Simulation summary

RS-DDH run on SnInAlSrO6 [R3, No. 146], (11-20)-plane biaxial strain: +1% finished: calculated band gap = 5.6 eV
r2SCAN meta-GGA run on Ni3PtO6 [R3, No. 146] finished: largest spin moment on one atom = 1.605 μB
DFT-LDA run on Cu5Ge [R32, No. 155], (0001)-plane biaxial strain: +1.6% finished: density of states within about 0.2 eV of the Fermi level = 0.289 states/eV per atom, energy relative to the unstrained cell = 5.376 meV/atom, mean in-plane stress, positive in tension = 4.200 GPa
DFT (PBEsol) run on Cu2Mg3 [P-3m1, No. 164] finished: volume = 18 Å³ per atom
r2SCAN meta-GGA run on alpha-Ga2O3 finished: shear modulus (Hill average) = 101.7 GPa, Young's modulus (Hill average) = 266.4 GPa, energy relative to the C2/m structure = 11.48 meV/atom, Poisson's ratio (Hill average) = 0.309, longitudinal speed of sound in a polycrystal = 7.586 km/s [observed: Ga2O3 (C2/m): shear modulus = 79.9 GPa (single crystal, resonant ultrasound spectroscopy); Ga2O3 (R-3c): Young's modulus = 283.4 GPa (film, (0001) face, nanoindentation); Ga2O3 (β, C2/m): Poisson's ratio = 0.295 (298 K, Voigt average of measured single-crystal stiffnesses)]
DFT (PBEsol) run on TiGe3N4O2 [P1, No. 1] finished: transverse speed of sound in a polycrystal = 3.430 km/s, elastic Debye temperature = 462.8 K
DFT (PBEsol) run on CuMgBa2 [R3m, No. 160] (remark: without LO-TO splitting) finished: top optical phonon = 226 cm⁻¹
r2SCAN+rVV10 run on CaSiN2 [I-42d, No. 122] finished: mean electron mass = 1.35 electron masses
r2SCAN+D3(BJ) run on SnSc2S4 [R-3m, No. 166] finished: calculated band gap = 0.0 eV
DFT (PBEsol) run on PdSrGe3 [I4mm, No. 107], under 5 GPa pressure (remark: doubtful) finished: density of states within about 0.2 eV of the Fermi level = 0.339 states/eV per atom
r2SCAN meta-GGA run on orthorhombic PtSi [Pnma, No. 62], uniaxially strained by -2% along [001] finished: density of states within about 0.2 eV of the Fermi level = 0.216 states/eV per atom, energy relative to the unstrained cell = 4.111 meV/atom, uniaxial stress, positive in tension = -4.430 GPa
r2SCAN meta-GGA run on MgCd3S2TeSe [Cm] finished: volume = 28 Å³ per atom